DFT results

[r2SCAN] Nb2FeAu (P4/mmm): largest spin magnetic moment in an atom-centered sphere = 2.10 μ_B
[r2SCAN+U] Li4PbCoO6 (C2): largest spin magnetic moment in an atom-centered sphere = 1.06 μ_B
[r2SCAN] ScZrFe2Si2C (Cm): largest spin magnetic moment in an atom-centered sphere = 0.84 μ_B
[r2SCAN+rVV10] Ag3OsBr8 (C222): largest spin magnetic moment in an atom-centered sphere = 1.23 μ_B
[r2SCAN] Ac2PuH8 (Immm): largest spin magnetic moment in an atom-centered sphere = 4.59 μ_B
[r2SCAN] MnCu5Ge2 (P4/mmm): largest spin magnetic moment in an atom-centered sphere = 3.66 μ_B
[r2SCAN] Zn2AlCr3Se8 (R-3m): largest spin magnetic moment in an atom-centered sphere = 2.91 μ_B
[r2SCAN+U+rVV10] FeBr3 (R-3): largest spin magnetic moment in an atom-centered sphere = 4.00 μ_B; vs expt.: ordered moment 4.9 μB (single crystal, for Fe, 4.8 K, single-crystal neutron diffraction)